Simulation summary

CoNiGe2 (#26), uniaxially strained by +0.5% along [010] by DFT-LDA → longest distance from Co to its first shell of neighbours 2.823 Å, mean transverse strain -0.162 %
VZr2CN2 (#156) by PET-OMat-S (machine-learned potential) → lowest optical phonon at the zone centre (negative if imaginary) 125.6 cm⁻¹
rhombohedral antimony by r2SCAN meta-GGA → volume 31 Å³/atom; vs measured: volume = 30.14 Å³/atom (diffraction)
zinc-blende germanium carbide (#216) by PBEsol+D3 → bulk modulus 195 GPa